First-principles data

| Compound | Symmetry | System | Functional | Remark | Result | experimental value |
|---|---|---|---|---|---|---|
| CaPd2P2 | I4/mmm, no. 139 | dilute F on the P site | DFT-r2SCAN | - | enthalpy of dissolution per solute atom at saturation 3.29 eV; ΔV on adding the solute 11.2 Å³ per solute atom | - |
| KHg2(SO3)Cl3 | Cmc21, no. 36 | - | r²SCAN+rVV10 | - | ΔEf -1.3 eV atom⁻¹ | - |
| scheelite-type YVO4 | - | N on the O site | DFT-HSE06 | further charges may be stable | transition level ε(3+/2+) measured from the VBM 1.17 eV; transition level ε(3+/2+) measured down from the CBM 3.23 eV; transition level ε(2+/+) measured from the VBM 1.63 eV; transition level ε(2+/+) measured down from the CBM 2.77 eV; transition level ε(+/0) measured from the VBM 2.01 eV; transition level ε(+/0) measured down from the CBM 2.39 eV | - |
| Ga4SnO7 | Pmn21 | interstitial Ga | DD-RSH-CAM | further charges may be stable | transition level ε(3+/2+) measured from the VBM 2.15 eV; transition level ε(3+/2+) measured down from the CBM 3.02 eV; transition level ε(2+/+) measured from the VBM 3.47 eV; transition level ε(2+/+) measured down from the CBM 1.70 eV | - |
| Ca4(CN2)N2 | Pnma, no. 62 | (101) surface, outermost layer Ca, subsurface N, N (out of CN), Ca, C (out of CN) and N, from the bulk band edges | DFT-r2SCAN | - | E_vac − E_VBM 2.8 eV | - |
| MgB4O7 | Cmcm | (210) surface, ending in BO (out of B3O6) over BO, B2O5 (out of B3O6) and Mg, from the bulk band edges | DFT-HSE06 | - | conduction band minimum below the vacuum level -0.9 eV | - |
| olivine-type Mg2SiS4 | Pnma, no. 62 | F on the S site, site 4c at 0.41 0.25 0.26 | DFT-HSE06 | - | transition level ε(+/-) measured from the VBM 2.77 eV; transition level ε(+/-) measured down from the CBM 1.26 eV | - |
| NaAlO2 | Pna21 | (010) surface, ending in O over NaAl | DFT-r2SCAN | - | height of occupied surface states above the valence-band maximum (VBM) 0.70 eV; unoccupied surface-state depth (Ec − Ess) 0.11 eV; isotropic surface stress f (tensile positive) -0.2 N/m | - |
| ZnRhF5 | C2/c | interstitial H | r²SCAN with HSE06 band edges | - | full width at half maximum of the emission band at room temperature for hole capture at charge 0 0.54 eV | - |
| beta-Fe2O(PO4) | - | (101) surface, outermost layer half a layer of Fe, subsurface O | DFT-r2SCAN | - | mean surface energy γ 1.30 J/m²; average isotropic surface stress (positive = tensile) -0.1 N/m | - |
| corundum (Al2O3) | - | complex of Mg on the Al site and the Cu interstitial | DFT-HSE06 | the host may rearrange around Mg_Al–Cu_i(-2); Mg_Al–Cu_i can rearrange into a lower defect; shallow levels aren't counted | lowest stable net charge -2 e | - |
| ZnAs2O4 | P21/c | Zn vacancy | DFT-HSE06 | - | transition level ε(-/2-) measured from the VBM 1.69 eV; transition level ε(-/2-) measured down from the CBM 3.15 eV | - |
| Ag2InGaTe4 | I-42m | (102) surface, ending in Ag2InGaTe4 over Ag2InGaTe4 | r²SCAN+rVV10 | - | isotropic surface stress f (tensile positive) 0.5 N/m | - |
| BaHf(BO3)2 | R-3c, no. 167 | H interstitial | r²SCAN with HSE06 band edges | - | transition level ε(+/-) measured from the VBM 3.50 eV; transition level ε(+/-) measured down from the CBM 3.10 eV | - |
| Sc6Ru7Ga16 | Fm-3m | neutral Ga vacancy, site 32f at 0.12 0.12 0.12, Ga-rich | DFT-r2SCAN | - | formation energy 1.5 eV | - |
| YIrO4 | P21/c, no. 14 | (10-1) surface, outermost layer 2 O, subsurface O | DFT-r2SCAN | - | out-of-plane displacement of outer oxygen atoms (positive away from the slab centre) -0.01 Å | - |
| Sr2CdAs2 | Cmc21 | (010) surface, ending in Sr over As and Cd, from the bulk band edges | DFT-HSE06 | - | E_vac − E_VBM 3.4 eV | - |
| Ge2Sb2Te5 | Cm, no. 8 | (20-1) surface, outermost layer Te, subsurface Ge | r²SCAN+rVV10 | - | work function Φ 4.8 eV | Ge2Sb2Te5 (metastable rock salt, Fm-3m): work function = 5.1 eV (film, (111) face, laser photoemission) |
| SrSnSi3O9 | P-6c2 | Al on Sn's site | r²SCAN with HSE06 band edges | further charges may be stable | 0–0 transition energy for electron capture starting from charge state 0 3.84 eV; reorganization energy for electron capture by the q = 0 defect 1.43 eV; mean phonon energy Eph for capture of an electron by the 0 charge state 80 meV; lower bound on the HR factor for electron capture at charge 0 17.8; classical barrier for nonradiative electron capture in the 0 charge state 1.01 eV; luminescence peak if a centre of charge 0 captures an electron radiatively 2.40 eV | - |
| bixbyite In2O3 | Ia-3, no. 206 | Co on the In site, site 8a at 0 0 0 | r²SCAN with HSE06 band edges | further charges may be stable | full width at half maximum of the emission band at room temperature for hole capture at charge 0 0.42 eV | - |
| LiBeN2H5F4 | Pna21, no. 33 | self-trapped hole polaron | DFT-r2SCAN | - | energy gain upon self-trapping 2.02 eV; energy level above the valence band maximum 4.92 eV; lattice deformation energy 2.90 eV; activation energy for hopping 0.89 eV | - |
| Ba2Ge2Te5 | Pna21, no. 33 | (100) surface, outermost layer Te, subsurface Ge and Te | r²SCAN+rVV10 | - | out-of-plane displacement of outer tellurium atoms (positive away from the slab centre) 0.16 Å | - |
| BiSb3Te6 | R-3m, no. 166 | Te-on-Sb antisite | r²SCAN+rVV10 with HSE06 band edges | further charges may be stable | full width at half maximum of the emission band at room temperature for hole capture at charge -1 0.18 eV | - |
| Re6Se7I4 | R3c, no. 161 | Te on the I site, site 6a at 0 0 0.14, in equilibrium with the phases into which the crystal would decompose | r²SCAN+rVV10 with HSE06 band edges | further charges may be stable | formation energy at the VBM for charge state 0 0.23 eV; formation energy at the VBM for charge state -1 0.97 eV | - |